| Formula | Space group | System | experimental value | Theory | Remark | Result |
|---|---|---|---|---|---|---|
| Al₄ZnMgO₈ | F4̄3m | +3.6% equibiaxial strain in (001) | - | HSEsol | - | theoretical bandgap energy 5.87 eV |
| Zr₃HfO₈ | C2/m | at 8 GPa | - | PET-MAD-S 1.6 (machine-learned potential) | - | average volume per atom 10.6 Å³ per atom |
| alpha-SnO | P4/nmm | +1% biaxial strain in the (001) plane | - | PBE+D3(BJ) | - | relative change in the (001) interplanar spacing -0.682 % |
| SnSb₂Te₄ | R3̄m | -1.6% equibiaxial strain in (0001) | unstrained SnSb2Te4 (R-3m): volume = 31.94 Å³/atom (diffraction) | rev-vdW-DF2 | - | average volume per atom 32.2 Å³ per atom |
| C15 V₂Ta | - | - | volume = 15.29 Å³/atom (diffraction) | PET-OMAD-S (machine-learned potential) | - | average volume per atom 14.6 Å³ per atom |
| CuMn2BiSe4 | Cm | -1% uniaxial strain along [010] | - | DFT-PBEsol | - | theoretical lowest direct bandgap 0.678 eV |
| YSc2InN4 | I4/mmm | +2.25% uniaxial strain along [100], other dimensions held | - | PET-MAD-S 1.6 (machine-learned potential) | - | lowest optical phonon frequency at Γ (imaginary shown as negative) 116.4 cm^-1 |
| PtIrMo₆ | Pm3̄ | shear strain of +3.38% between the [110] and [001] directions | - | PET-OMat-S (machine-learned potential) | - | strain energy 3.563 meV/atom; shearing stress 2.199 GPa |
| MoWS₂Se₂ | P3m1 | +1.5% equibiaxial strain in (0001) | - | PBE+D3(BJ) | - | average volume per atom 18.9 Å³ per atom |
| CoInBa₂O₅ | Imma | - | - | PBE+U | - | formation energy -2.34 eV per atom |
| AuSi₂N₃ | Cmc2₁ | -1.2% equibiaxial strain in (100) | - | DFT-PBEsol | doubtful | hole effective mass (harmonic mean over directions) 1.869 m_0 |
| GaAlMg₃O₆ | R3m | - | - | mBJ | - | me* 0.46 m_0 |
| AuPb₃Ag₃Sb | Pmm2 | - | - | DFT-PBEsol | - | DOS within ~0.2 eV of EF 0.362 states/eV per atom |
| Ti2Rh3Co3 | P-4m2 | - | - | DFT-PBE | - | a-axis lattice constant 3.718 Å; c lattice constant 7.478 Å; ρ 9.336 g/cm³; avg. NN distance rNN 2.599 Å; d_min(Ti–first shell) 2.589 Å; distance from titanium to the furthest atom in its first coordination sphere 2.685 Å |
| Al₄SbP₃ | P4̄3m | - | - | DFT-PBEsol | - | average volume per atom 22.5 Å³ per atom |
| Sr₆Li₂SbAsO₁₂ | R3̄ | - | - | DFT-PBEsol | - | average volume per atom 13.4 Å³ per atom |